Simulation summary

crystal, space group, system, observed, method, remark, result
Pb2TeS, R-3m, -1.5% biaxial strain in the (0001) plane, -, DFT (PBE), without LO-TO splitting, highest phonon wavenumber at q = 0 (without LO–TO splitting) 162 1/cm
La2NP, R-3m, (0001) plane strained biaxially by +1%, -, r2SCAN meta-GGA, -, volume per atom 23.2 A^3/atom
HfZrO4, I41/a, +4.5% biaxial strain in the (001) plane, -, DFT (PBEsol), -, strain energy E_s 74.08 meV/atom; mean in-plane stress σ_∥ (positive = tensile) 22.37 GPa
silver tungsten oxide (AgW2O6), Fm-3m, -, -, PET-OMAD-S (machine-learned potential), without LO-TO splitting, highest phonon wavenumber at q = 0 (without LO–TO splitting) 964 1/cm
ilmenite-type LiNbO3, R-3, -2.25% biaxial strain in the (0001) plane, "unstrained LiNbO3 (R-3): a = 5.212, c = 14.356 Å (powder, Powder X-ray Rietveld refinement); unstrained LiNbO3 (R3c): density = 4.64 g/cm³ (298 K)", DFT (PBEsol), -, a-axis lattice constant 5.076 Å; unit-cell parameter c 14.28 Å; mass density 4.623 g/cm^3; average nearest-neighbor distance 1.916 Å; minimum first-shell coordination distance d_min of Li 2.082 Å; first-shell Li bond distance (max.) 2.201 Å
CuSbPCl, P3m1, (0001) plane strained biaxially by -0.75%, -, DFT-LDA, -, volume per atom 19.8 A^3/atom
yttrium silver zinc phosphide (YAgZnP2), P3m1, -, -, DFT (PBEsol), -, computed minimum vertical band gap 0.662 eV
zinc-blende gallium nitride, F-43m, -, GaN (P63mc): volume = 11.52 Å³/atom (diffraction), PBE+D3(BJ)-ATM, -, volume per atom 11.6 A^3/atom
cadmium manganite (CdMn2O4), Fddd, -, -, HSEsol, -, computed bandgap energy 2.85 eV
tantalum niobium oxide (TaNbO4), Cmmm, at 4 GPa, -, optB88-vdW, -, DOS near E_F (about ±0.2 eV) 0.474 states/eV per atom
intermetallic Mn4Ni3Pd, Im-3m, -, -, r2SCAN meta-GGA, -, DOS near E_F (about ±0.4 eV) 0.533 states/eV per atom; spin polarisation near the Fermi level 4.33 %; maximum spin magnetic moment on a single atom 3.777 μB
D022 titanium trialuminide, -, at 6 GPa, -, EAM (force field), doubtful: it relaxed to a cell whose proportions differ from the given one's by over 8%, volume per atom 15.9 A^3/atom
hafnium zirconium sulfide (Hf2ZrS6), -, "2D slab, isotropic in-plane strain of -1%", -, HSE06@PBE, -, computed minimum vertical band gap 2.120 eV
stibiocolumbite (SbNbO4), -, -, band gap = 3.12 eV (powder), HSE06@PBE, -, computed minimum vertical band gap 4.155 eV
GaIn3Se3S, P3m1, -, -, DFT-LDA, -, electron effective mass 0.07 m_0
Nb2AsP, Imm2, (001) plane strained biaxially by +1%, -, RPBE, -, volume per atom 17.4 A^3/atom
MoZrSe2Te2, Cm, +2% [001] uniaxial strain, -, PBE+D3(BJ), -, first-shell Se bond distance (max.) 2.643 Å; mean strain normal to the load axis -0.548 %
barium cobalt rhodium oxide (Ba3CoRhO6), C2/c, -, -, PBE+U, -, volume per atom 15.5 A^3/atom
intermetallic InAuPdBi, F-43m, -, -, DFT (PBE), -, DOS near E_F (about ±0.2 eV) 0.848 states/eV per atom; Fermi velocity averaged over the Fermi surface 5.093 10⁵ m/s
intermetallic Cd3Al, P4/mmm, -, -, SCAN, -, volume per atom 20.2 A^3/atom
GaAl2Bi3, P3m1, -, -, DFT (PBE), -, computed bandgap energy 0.00 eV
intermetallic AlAgCu, Imma, -, -, DFT (PBEsol), -, mass density 7.192 g/cm^3; average nearest-neighbor distance 2.598 Å; a-axis lattice constant 4.879 Å; length of lattice vector b 5.306 Å; unit-cell parameter c 7.077 Å; mean distance between the aluminum site and the 16 closest atoms 3.005 Å
vanadium borate (VBO3), R-3c, constrained to the CrBO3 lattice, -, DFT (PBEsol), -, DOS near E_F (about ±0.2 eV) 0.386 states/eV per atom; spin polarisation near the Fermi level 100 %; maximum spin magnetic moment on a single atom 1.531 μB
TaNbB2, R-3m, on the lattice of TaNbC2, -, DFT (PBE), -, average nearest-neighbor distance 2.240 Å; mean distance between the boron site and the 6 closest atoms 2.241 Å